First-principles data

formula, symmetry, case, lab value, functional, atomic volume [A^3/atom]
Cu2HgSnSe4, "Fmm2, no. 42", -, Cu2HgSnSe4 (I-42m): volume 24.25 Å³/atom (diffraction), GGA-PBEsol, 24.2
C2H6Cl5TaTe, Cmc21, at 4 GPa, "C2H6Cl5TaTe (Cmc21) at ambient pressure: volume 17.25 Å³/atom (100 K, diffraction)", r2SCAN+rVV10, 14.5
stillwellite-type PbBPO5, -, +1.2% biaxial strain parallel to (10-10), unstrained PbBPO5 (P3121): volume 11.55 Å³/atom (diffraction), GGA-PBEsol, 12.1
Li2Ba7Pb2P12O40, "P-1, no. 2", -, "volume 14.33 Å³/atom (296 K, diffraction)", r²SCAN, 14.5
delafossite LuAgO2, "R-3m, no. 166", -, -, GGA-PBEsol, 15.4
Ca3Ag2Sn, "P4/mmm, no. 123", -, -, HSE, 26.8
Zr4Se3S, "C2, no. 5", -, -, GGA-PBEsol, 18.9
In2AlAs3, "Cmcm, no. 63", -, -, GGA-PBEsol, 21.2
WCu3, "Fm-3m, no. 225", -, -, r²SCAN, 12.6
Mg6BiSbN, "F-43m, no. 216", -, -, GGA-PBEsol, 19.8
Ta3Co5, "Cmmm, no. 65", -, -, GGA-PBEsol, 12.7
CH7P7O4, "Pc, no. 7", external pressure of 1.5 GPa, -, rVV10, 13.5